When KScHf2O6 in Amm2 (at 10 GPa) is calculated with r²SCAN, the directionally averaged hole effective mass (harmonic mean) is 1.692 m_0.

As measured, CdCr2S4 (Fd-3m) has an ordered moment of 3 μB (normal cubic spinel, single crystal, for Cr, 2 K, SQUID magnetometry). We ran r²SCAN on CdCr2S4 thiospinel and found that its directionally averaged hole effective mass (harmonic mean) is 4.415 m_0 and its largest single-site spin moment (m_max) is 2.806 μ_B.

We ran GGA-PBEsol on rhombohedral BiFeO3 in R3c (+2.4% biaxial strain in the (0001) plane) (remark: doubtful) and found that its directionally averaged hole effective mass (harmonic mean) is 4.106 m_0.

We ran GLLB-SC on trigonal ordered Sn0.2Si0.8C in P3m1, #156 (-3% [1-100] uniaxial strain) and found that its directionally averaged hole effective mass (harmonic mean) is 0.577 m_0.

We ran GGA-PBE on GaCl2 in Pnna (-1.5% biaxial strain in the (001) plane) (remark: doubtful) and found that its directionally averaged hole effective mass (harmonic mean) is 2.511 m_0.

We ran GGA-PBE on cubic ordered Zn0.5Cd0.5Ga2O4 in F-43m, #216 (remark: doubtful) and found that its directionally averaged hole effective mass (harmonic mean) is 1.957 m_0.

When a 2D slab of InS (uniaxial ΔL/L_0 = -0.8% along the in-plane direction orthogonal to a shortest lattice vector) is calculated with GGA-PBE (remark: doubtful), the directionally averaged hole effective mass (harmonic mean) is 3.908 m_0.

When tetragonal Li4BaN2 in I4_1/amd, #141 is calculated with GGA-PBEsol, the directionally averaged hole effective mass (harmonic mean) is 1.935 m_0.

We ran rev-vdW-DF2 on monoclinic CdPb2Te3 in C2, #5 and found that its directionally averaged hole effective mass (harmonic mean) is 0.285 m_0, its Hill shear modulus is 14.93 GPa, its polycrystalline Young's modulus (Hill) is 38.67 GPa, its ν_H is 0.295 and its polycrystalline longitudinal elastic wave velocity v_l is 2.689 km s⁻¹.

We ran r²SCAN on rhombohedral Au3AsS3 in R3m, #160 and found that its directionally averaged hole effective mass (harmonic mean) is 1.327 m_0.

When rhombohedral Pb4Sb2S5Te2 in R-3m, #166 (-2.4% [1-100] uniaxial strain) is calculated with r²SCAN, the directionally averaged hole effective mass (harmonic mean) is 0.138 m_0.

We ran GGA-PBE on rhombohedral ordered ZnSn0.5Si0.5O3 in R3, #146 (ε_biax = +1.2% in the (0001) plane) and found that its directionally averaged hole effective mass (harmonic mean) is 2.288 m_0, its energy relative to the unstrained structure is 3.680 meV per atom and its mean in-plane normal stress in the tension-positive convention is 4.510 GPa.

We ran revTPSS on trigonal ZrSiO4 in P321, #150 (in the GeSiO4 lattice) and found that its directionally averaged hole effective mass (harmonic mean) is 4.083 m_0.

When orthorhombic ordered HfSn0.5Si0.5O4 in Cmm2, #35 (ε_biax = -1.5% in the (010) plane) is calculated with GGA-PBE, the directionally averaged hole effective mass (harmonic mean) is 2.048 m_0 and the mean in-plane normal stress in the tension-positive convention is -8.382 GPa.

We ran LDA on orthorhombic Al3B5N8 in Pmm2, #25 (at p = 2 GPa) (remark: doubtful) and found that its directionally averaged hole effective mass (harmonic mean) is 1.234 m_0.

We ran mBJ on orthorhombic MgSiAs2O8 in Amm2, #38 (+1% [010] uniaxial strain) (remark: doubtful) and found that its directionally averaged hole effective mass (harmonic mean) is 3.528 m_0.

When Mg2AsI in R3m is calculated with GGA-PBE (remark: doubtful), the directionally averaged hole effective mass (harmonic mean) is 0.327 m_0.

We ran GGA-PBEsol on cubic Tl2InScF6 in Fm-3m, #225 and found that its directionally averaged hole effective mass (harmonic mean) is 1.298 m_0.

We ran r²SCAN on rhombohedral LaYAlGaO6 in R3, #146 (remark: doubtful) and found that its directionally averaged hole effective mass (harmonic mean) is 1.713 m_0.

When trigonal InSbCl3I3 in P3, #143 (in the BiSbCl3I3 lattice) is calculated with PBE+D3(BJ) (remark: doubtful), the directionally averaged hole effective mass (harmonic mean) is 2.887 m_0.

We ran PBE+D3(BJ) on rhombohedral MgSiN2 in R3m, #160 (in the MgGeN2 lattice) (remark: doubtful) and found that its directionally averaged hole effective mass (harmonic mean) is 0.791 m_0.

When trigonal CdSiMoO6 in P312, #149 is calculated with LDA+U (remark: doubtful), the directionally averaged hole effective mass (harmonic mean) is 1.033 m_0.

We ran rev-vdW-DF2 on monoclinic LaTa3O9 in C2/m, #12 (+1% [010] uniaxial strain) (remark: doubtful) and found that its directionally averaged hole effective mass (harmonic mean) is 1.587 m_0.

When Cs2HgS2 in Pbam (+2.4% biaxial strain in the (010) plane) is calculated with GGA-PBEsol (remark: doubtful), the directionally averaged hole effective mass (harmonic mean) is 3.656 m_0.